* ZnSiN2 (zinc silicon nitride) (space group #166): MACE-MPA-0 (machine-learned potential) formation enthalpy -0.3 eV per atom
* ordered In0.25Ga0.75Se (space group #156): LDA cell volume per atom 25 Å^3/atom
* alpha-cristobalite silicon(IV) oxide, ε_biax = +1.2% in the (001) plane: PBEsol+D3(BJ) theoretical Eg 5.5 eV; vs measured: unstrained SiO2 (phase not stated): band gap = 9.0 eV (300 K)
* Zr2Hf2C3N (space group #160), uniaxial strain ∥ [0001]: +3%: MACE-MPA-0 (machine-learned potential) cell volume per atom 13 Å^3/atom
* CdPbTe2O6 (space group #6): MACE-MPA-0 (machine-learned potential) minimum optical phonon frequency ω_min at the Γ point (imaginary modes negative) -69.85 cm-1
* Zn2Au (space group #225): PBE near-Fermi-level density of states (DOS, window half-width ≈ 0.2 eV) 0.376 states/eV per atom, mean Fermi speed 10.95 10⁵ m/s
* Bi2RuTiO6 (space group R3): r²SCAN (remark: doubtful: it includes the strain energy of another functional's geometry) formation enthalpy -1.7 eV per atom
* rutile-type calcium dibromide, under 2 GPa pressure: GLLB-SC CBM effective mass 0.49 m₀
* CsCl-type PdLi (space group #221): MACE-MPA-0 (machine-learned potential) cell volume per atom 13 Å^3/atom; vs measured: volume = 13.19 Å³/atom (diffraction)
* SrZrPd4Si4 (space group P4mm): LDA theoretical Eg 0.0 eV
* Cu2In2SnSb (space group P-4m2): RPBE near-Fermi-level density of states (DOS, window half-width ≈ 0.2 eV) 0.368 states/eV per atom
* ordered AlSe0.5S0.5 (space group #187), ε_biax = +2.25% in the (0001) plane: PBE+D3(BJ) εs 8
* Zr2Ni3O8 (space group C2/c): PBE+U cell volume per atom 11 Å^3/atom
* Rh2CuSe4 (space group #227), ε_biax = -1% in the (110) plane: PBEsol density 7.319 g/cc, mean nearest-neighbor separation 2.395 angstrom, shortest center-to-vertex distance in the Rh coordination polyhedron 2.458 angstrom, longest Rh–neighbour distance in the first coordination sphere 2.464 angstrom, lattice strain Δd/d0 of the (110) planes 1.333 %
* CuAu-ordered In0.5Ga0.5Sb: LDA minimum optical phonon frequency ω_min at the Γ point (imaginary modes negative) 41.28 cm-1
* α-Sn (space group Fd-3m): PET-MAD-S 1.6 (machine-learned potential) B0 38 GPa; vs measured: bulk modulus = 43 GPa (diamond cubic (alpha))